Crystal & Space group & System & measured & Method & Remark & Result \\
\hline
orthorhombic Hf₄N₈SnZr & No. 38 & +2.4% uniaxial strain along [010] & - & SevenNet-l3i5 (machine-learned potential) & - & volume per atom 12.4 A^3/atom \\
orthorhombic AuCuTe & No. 63 & - & - & MACE-MPA-0 (machine-learned potential) & without LO-TO splitting & maximum zone-center phonon frequency (no LO-TO splitting) 197 cm-1 \\
trigonal Al₆BInN₈ & No. 156 & - & - & rev-vdW-DF2 & doubtful: it includes the strain energy of another functional's geometry & E_f -1.17 eV/atom \\
hexagonal KNaRbSb & No. 187 & - & - & PET-MAD-S 1.6+D3(BJ) (machine-learned potential) & without LO-TO splitting & maximum zone-center phonon frequency (no LO-TO splitting) 151 cm-1 \\
monoclinic BrClGe & No. 12 & - & - & rev-vdW-DF2 & doubtful & harmonic mean of the directional hole effective masses 1.690 m0 \\
tetragonal LaPt₂Zn₂ & No. 123 & - & - & MACE-MPA-0 (machine-learned potential) & - & bulk modulus 96 GPa \\
FeRh2Ga3 & P4/mmm & - & - & DFT-HSE06 & - & mean density of states in a window of roughly ±0.2 eV centred on E_F 0.173 states/eV per atom; Hill shear modulus 106.1 GPa; Hill Young's modulus E_H 272.8 GPa; C11 347.9 GPa; C12 142.8 GPa; C13 141.3 GPa \\
tetragonal La₆O₂Sn₃ & No. 139 & - & - & MACE-MPA-0 (machine-learned potential) & - & lowest q = 0 optical phonon frequency ν_opt (minus sign if imaginary) 35.08 cm-1 \\
monoclinic AuBa₄Ru & No. 12 & - & - & DFT-r2SCAN & - & ρ 5.269 g/cc; mean NN distance 3.037 angstrom; a 14.63 angstrom; b 4.692 angstrom; c lattice constant 7.993 angstrom; angle β between the conventional lattice vectors a and c 103.2 degrees \\
hexagonal AgGaTi & No. 194 & - & - & DFT-r2SCAN & - & volume per atom 16.3 A^3/atom \\
C20H16Br4FeS8Se8 & P-1 & +1% uniaxial strain along [010], other dimensions held & - & SOGGA & - & magnetic moment 0.08 μ_B/atom \\
monoclinic LuMnOTe₂ & No. 12 & - & - & DFT-HSE06 & - & largest atomic spin magnetic moment 4.374 μB \\
tetragonal InKSe₂ & No. 122 & - & InKSe2 (C2/c): volume = 31.17 Å³/atom (diffraction) & PET-MAD-S 1.6+D3(BJ) (machine-learned potential) & - & volume per atom 31.6 A^3/atom \\
trigonal Be₄Cd₂Se₃Te₃ & No. 156 & +0.8% biaxial strain in the (0001) plane & - & GAM & - & strain energy 0.650 meV atom⁻¹; half-trace of the in-plane stress tensor (compression negative) 0.707 GPa \\
monoclinic Cd₃Pb₂SeTe₄ & No. 8 & - & - & PET-MAD-S 1.6 (machine-learned potential) & without LO-TO splitting & maximum zone-center phonon frequency (no LO-TO splitting) 185 cm-1 \\
tetragonal INU & No. 129 & - & - & rev-vdW-DF2+SOC & doubtful & mean density of states in a window of roughly ±0.2 eV centred on E_F 1.146 states/eV per atom \\